Compound; Space group; Method; Average volume per atom [Å^3/atom]; lab value
Pd2SiGe; Pmc21; DFT (PBEsol); 15.2; -
CoNi2Si6; P-3m1; DFT (PBEsol); 12.7; -
ZrC; R3m; DFT (PBE); 13.4; ZrC (Fm-3m): volume = 12.98 Å³/atom (298 K, diffraction)
CoAl; R-3m, no. 166; MACE-MPA-0 (machine-learned potential); 12.2; -